Calculated properties

Within HISS, Pt3Ni2Au in P4/mmm (at 7.5 GPa) (remark: doubtful) is found to have a cell volume per atom of 14 Å3/atom.
Within DFT (PBEsol), B2 RuAl in Pm-3m, cubic (-1.2% [001] uniaxial strain) is found to have an in-plane ρλ product of 5.548 10⁻¹⁶ Ω m², a ρ0 × λ (∥ c) of 5.299 10⁻¹⁶ Ω m², a strain-induced change in total energy of 1.460 meV/atom and a uniaxial stress (tension positive) of -3.017 GPa.
KLiSeO4 in F-43m, cubic was studied in r2SCAN meta-GGA, where its E_f equals -1.5 eV/atom.
Within r2SCAN meta-GGA, ZnS in P63mc, hexagonal (under an applied pressure of 2.5 GPa) (remark: without LO-TO splitting) is found to have a highest phonon wavenumber at q = 0 (without LO–TO splitting) of 354 cm-1. In the lab, ZnS (F-43m) at ambient pressure shows a highest zone-centre phonon of 278 cm⁻¹ (at 16 K, by Raman scattering).
Within GFN1-xTB (tight binding), ordered AlP0.8As0.2 in Imm2, orthorhombic is found to have a Debye characteristic temperature from elastic data of 448.5 K.
Within r2SCAN meta-GGA, Ba2OTe in P4/nmm, tetragonal is found to have an arithmetic mean of the Voigt and Reuss shear moduli of 16.89 GPa, a polycrystalline Young's modulus (Hill) of 44.19 GPa, a second-order elastic constant C11 of 62.57 GPa, a second-order elastic constant C12 of 46.86 GPa and a second-order elastic constant C13 of 14.24 GPa.
Within r²SCAN+D4, B2NP in P-4m2, tetragonal (-1% [001] uniaxial strain) is found to have a strain-induced change in total energy of 1.374 meV/atom and a uniaxial stress (tension positive) of -4.823 GPa.
Within HSE06 hybrid DFT, CdAl4As4S in R3m is found to have a calculated direct band gap of 2.410 eV.
Within PET-MAD-S 1.6 (machine-learned potential), ZnIn6SiN8 in P-42m, tetragonal is found to have an E_f of -0.2 eV/atom.
Within r2SCAN meta-GGA, Au2ZnSiTe4 in I-4, tetragonal is found to have a calculated energy band gap of 0.2 eV.
VNb2 in I4/mmm, tetragonal was studied in rev-vdW-DF2, where its lowest zone-center optical phonon frequency (negative if imaginary) equals 169.7 cm-1.
LiTlS in P4/nmm, tetragonal was studied in MACE-MPA-0 (machine-learned potential) (remark: doubtful: it includes the strain energy of another functional's geometry), where its E_f equals -0.8 eV/atom.
Within DFT (PBEsol), ZnZr3Ti2 in P4/mmm, tetragonal is found to have a lowest zone-center optical phonon frequency (negative if imaginary) of 75.99 cm-1.
Within revTPSS, ordered Mg0.125Hg0.25Zn0.625Se in P3m1, trigonal is found to have a calculated direct band gap of 0.346 eV.
Within OFR2, LaPdGe2Si in I4mm, tetragonal ((100)-plane biaxial strain: +2%) is found to have a cell volume per atom of 20 Å3/atom.
Within PET-OMat-S (machine-learned potential), In3Al3P5Bi in Cm, monoclinic is found to have a bulk elastic modulus of 60 GPa.
Within MACE-MPA-0 (machine-learned potential), ordered Rb0.75K0.25I in Cmmm, orthorhombic ((001)-plane biaxial strain: -3%) is found to have a cell volume per atom of 49 Å3/atom.
Within HSE06 hybrid DFT, Sr2HgO3 in R-3m, rhombohedral is found to have a calculated energy band gap of 3.7 eV.
Within r2SCAN meta-GGA, Cd2Pb2BiAs3 in C2, monoclinic (lattice parameters set to Cd2Sn2BiAs3 values) is found to have a lowest zone-center optical phonon frequency (negative if imaginary) of 22.29 cm-1.
Within PET-OMat-S (machine-learned potential), TiCoGe in P63/mmc, hexagonal is found to have a second-order elastic constant C44 of 42.33 GPa, a Poisson's ratio (Hill) of 0.351, a vL (polycrystal) of 5.575 km s⁻¹, a shear sound speed (polycrystalline) of 2.674 km s⁻¹ and a Debye characteristic temperature from elastic data of 375.5 K.
WPtAg in P4/nmm, tetragonal ((001)-plane biaxial strain: -2.4%) was studied in EAM (force field) (remark: without LO-TO splitting), where its highest phonon wavenumber at q = 0 (without LO–TO splitting) equals 174 cm-1.
Mg2Zn2SSe3 in P3m1 was studied in r2SCAN meta-GGA, where its lowest zone-center optical phonon frequency (negative if imaginary) equals 43.08 cm-1.
Within PET-OMAD-S (machine-learned potential), Hf3ZrCN3 in Pmmm is found to have a bulk elastic modulus of 249 GPa.
Ru3Ir in P-6m2 was studied in r2SCAN meta-GGA, where its ρ(300 K) equals 8 uOhm cm.
Within DFT (PBEsol), Au2SbTe in Amm2, orthorhombic is found to have a cell volume per atom of 23 Å3/atom.
Ca2NI in P63/mmc was studied in r²SCAN+D3(BJ)-ATM, where its static k value equals 13.
V3CN2 in Ima2, orthorhombic was studied in SevenNet-0 (machine-learned potential), where its cell volume per atom equals 9 Å3/atom.
Within QSGW, CsGeP in P3m1, trigonal is found to have a calculated energy band gap of 1.0 eV.
Within rVV10, GeC2N2S2 in P-1 is found to have a bulk elastic modulus of 14 GPa.
Within DSH, CaPdBi2O6 in R3, rhombohedral is found to have a calculated direct band gap of 3.113 eV.
Within DFT (PBEsol), LiCo2Si in Fm-3m, cubic (lattice parameters set to MnCo2Si values) is found to have an average DOS within approximately ±0.2 eV of the Fermi level of 0.695 states/eV per atom, an avg. Fermi velocity vF of 3.372 10⁵ m/s and a maximum local spin moment of 0.000 μ_B.
ordered Cd0.4Zn0.6S0.2Te0.8 in R3m, rhombohedral was studied in PET-OMAD-S+D3(BJ) (machine-learned potential) (remark: without LO-TO splitting), where its highest phonon wavenumber at q = 0 (without LO–TO splitting) equals 313 cm-1.